Crystal; Symmetry; experimental value; Method; Volume [Å³/atom]
GaGd3O6; #146; GaGd3O6 (Cmc21): volume 13.90 Å³/atom (293 K, diffraction); DFT-PBEsol; 13